{"compound": "MnCoNi6", "space_group": "P4/mmm", "system": "-1.5% uniaxial strain along [001]", "method": "MEAM (force field)", "volume [Å³ per atom]": 11.1}
{"compound": "2H-indium arsenide", "system": "biaxially strained by -3% in the (0001) plane", "method": "PET-OMat-S+D3(BJ) (machine-learned potential)", "lowest optical phonon at the zone centre (negative if imaginary) [cm⁻¹]": 33.54}
{"compound": "tungsten disilicide", "space_group": "No. 191", "method": "DFT-PBE", "density of states within about 0.2 eV of the Fermi level [states/eV per atom]": 0.426, "energy relative to the MoSi2 type structure [meV/atom]": 674.8}
{"compound": "Mo2Ag2Cu", "space_group": "I4mm", "method": "EAM (force field)", "remark": "doubtful: it relaxed to a cell whose proportions differ from the given one's by over 8%", "volume [Å³ per atom]": 16.4}
{"compound": "ZnP2O6", "space_group": "Cc", "system": "+0.5% uniaxial strain along [010]", "method": "DFT-PBEsol", "lattice constant a [Å]": 7.673, "lattice constant b [Å]": 7.703, "lattice constant c [Å]": 16.43, "density [g/cm³]": 3.056, "mean distance to the nearest neighbour [Å]": 1.563, "shortest distance from P to its first shell of neighbours [Å]": 1.488, "measured": "ZnP2O6 (Cc): a = 7.635, b = 7.608, c = 16.335 Å (single crystal, 293 K, single-crystal X-ray diffraction, on the paper's own axes); unstrained ZnP2O6 (amorphous): density = 2.88 g/cm³ (melt-quenched glass)"}
{"compound": "InS", "system": "sheet", "method": "DFT-PBEsol", "mean in-plane Young's modulus of the sheet [N/m]": 56.97}
{"compound": "YAlO3", "space_group": "R-3c", "method": "DFT-PBEsol", "remark": "without LO-TO splitting", "highest zone-center phonon [cm⁻¹]": 763}
{"compound": "silver carbonate", "space_group": "No. 11", "system": "under biaxial strain of +4.5% in the (100) plane, other dimensions fixed", "method": "DFT-PBEsol", "mean distance to the nearest neighbour [Å]": 1.597, "shortest distance from Ag to its first shell of neighbours [Å]": 2.196, "longest distance from Ag to its first shell of neighbours [Å]": 2.731}
{"compound": "Lu₂NiB₂", "space_group": "No. 127", "method": "DFT-PBE", "largest spin moment on one atom [μB]": 0.000}
{"compound": "BaFe₂TiO₆", "space_group": "No. 146", "system": "[0001] axis strained uniaxially by -1%", "method": "DFT-PBEsol", "computed band gap [eV]": 0.71}
{"compound": "tin disulfide", "space_group": "No. 227", "system": "biaxially strained by +0.5% in the (001) plane", "method": "DFT-PBE", "volume [Å³ per atom]": 24.6}
{"compound": "FeVO4", "space_group": "Cmmm", "method": "DFT-PBEsol", "density [g/cm³]": 5.178, "mean distance to the nearest neighbour [Å]": 1.870, "lattice constant a [Å]": 6.276, "lattice constant b [Å]": 6.313, "lattice constant c [Å]": 2.764, "mean distance from the Fe site to its 6 nearest neighbours [Å]": 1.869, "measured": "FeVO4 (P-1): density = 3.68 g/cm³"}
{"compound": "Zr₃Ge₃N₈", "space_group": "No. 146", "method": "PET-OMat-S+D3(BJ) (machine-learned potential)", "elastic constant C44 [GPa]": 55.33, "Poisson's ratio (Hill average)": 0.139, "longitudinal speed of sound in a polycrystal [km/s]": 4.805, "transverse speed of sound in a polycrystal [km/s]": 3.111, "elastic Debye temperature [K]": 435.9}
{"compound": "SnGe₂S₃", "space_group": "No. 156", "method": "DFT (LDA)", "shear modulus (Hill average) [GPa]": 31.66, "Young's modulus (Hill average) [GPa]": 79.51, "elastic constant C11 [GPa]": 118.3, "elastic constant C12 [GPa]": 28.88, "elastic constant C13 [GPa]": 38.22}
{"compound": "AgBaBi", "space_group": "No. 187", "method": "DFT-PBEsol", "volume [Å³ per atom]": 32.7, "measured": "AgBaBi (P63/mmc): volume = 32.17 Å³/atom (293 K, diffraction)"}
{"compound": "lutetium tantalate", "space_group": "No. 65", "method": "r2SCAN0", "computed band gap [eV]": 5.34}
{"compound": "TaVS5", "space_group": "I4mm", "method": "DFT-PBE", "density [g/cm³]": 2.918, "mean distance to the nearest neighbour [Å]": 2.236, "lattice constant a [Å]": 6.320, "lattice constant c [Å]": 11.17, "mean distance from the S site to its 2 nearest neighbours [Å]": 2.290}
{"compound": "silicon", "system": "under 1.5 GPa", "method": "GFN1-xTB (tight binding)", "shear modulus (Hill average) [GPa]": 47.53, "Young's modulus (Hill average) [GPa]": 122.0, "elastic constant C11 [GPa]": 139.3, "elastic constant C12 [GPa]": 71.51, "elastic constant C44 [GPa]": 59.60, "measured": "Si (Fd-3m) at ambient pressure: shear modulus = 66.5 GPa, Young's modulus = 160 GPa (300 K, nominal value), C12 = 63.93 GPa (298 K), C44 = 79.6 GPa (single crystal, 298 K, adiabatic); Si (cubic, Fd-3m) at ambient pressure: C11 = 165.7 GPa (single crystal)"}
{"compound": "HfPtSi₂", "space_group": "No. 26", "system": "biaxially strained by -3.6% in the (010) plane", "method": "DFT-PBEsol", "density of states within about 0.2 eV of the Fermi level [states/eV per atom]": 0.467}
{"compound": "K2MoCl3Br3", "space_group": "R3m", "system": "-1.5% uniaxial strain along [0001]", "method": "PET-OMat-S (machine-learned potential)", "energy relative to the unstrained cell [meV/atom]": 0.401, "uniaxial stress, positive in tension [GPa]": -0.272}
{"compound": "ordered Ge₀.₇₅Si₀.₂₅", "space_group": "No. 186", "method": "DFT-PBEsol", "volume [Å³ per atom]": 22.1}
{"compound": "ordered MgTi₀.₅Zr₀.₅O₃", "space_group": "No. 146", "method": "DFT-PBEsol", "density [g/cm³]": 4.347, "mean distance to the nearest neighbour [Å]": 1.969, "lattice constant a [Å]": 5.194, "lattice constant c [Å]": 13.91, "mean distance from the Zr site to its 6 nearest neighbours [Å]": 2.106}
{"compound": "MoP2", "space_group": "C2/m", "system": "+1% uniaxial strain along [010]", "method": "MACE-MPA-0 (machine-learned potential)", "energy relative to the unstrained cell [meV/atom]": 1.019, "uniaxial stress, positive in tension [GPa]": 2.217}
{"compound": "ordered MgIn₀.₅Al₁.₅O₄", "space_group": "No. 166", "method": "DFT-PBEsol", "lattice constant a [Å]": 5.813, "lattice constant c [Å]": 14.84, "density [g/cm³]": 4.272, "mean distance to the nearest neighbour [Å]": 1.952, "shortest distance from O to its first shell of neighbours [Å]": 1.922, "longest distance from O to its first shell of neighbours [Å]": 2.128}